r2SCAN meta-GGA predicts that orthorhombic CuPd (space group #59) has a cell volume per atom of 13.3 Å^3/atom. In experiments on CuPd (Pm-3m), the volume is 13.34 Å³/atom (diffraction).
r2SCAN meta-GGA predicts that trigonal CoFe3MnPd (space group #156) (P = 10 GPa) has a lattice constant a of 4.063 Å, a c of 5.052 Å, a calculated density of 8.918 g/cm³, an avg. NN distance rNN of 2.433 Å, a shortest Mn–X distance (X in the first shell) of 2.488 Å and a d_max from Mn to its first coordination shell of 2.995 Å.